Simulation summary

When rocksalt hafnium nitride (3 GPa) is calculated with LDA, the volume is 11.0 Å³ per atom. Measurements on HfN (Fm-3m) at ambient pressure find a volume of 11.53 Å³/atom (diffraction). We ran GGA-PBE on CuAu-ordered Ga0.5In0.5Sb and found that its volume is 33.0 Å³ per atom. When Ba3CdF8 (barium cadmium fluoride) (Pm-3m, #221) is calculated with PET-OMAD-S (machine-learned potential), the volume is 17.7 Å³ per atom. We ran LDA on the Li-Sn compound Li5Sn2 (R-3m, #166) and found that its volume is 16.8 Å³ per atom. Experimentally, it has a volume of 18.37 Å³/atom (diffraction).